First-principles data

ordered In0.5Al0.5P (space group No. 25) | MS1 | calculated energy band gap 1.93 eV; vs expt.: In0.5Al0.5P (alloy, F-43m): smallest direct gap 2.69 eV (film, 5 K)
Mg2AgAlS4 (space group No. 121) | r2SCAN+D3(BJ) | average volume per atom 21.6 Å³/atom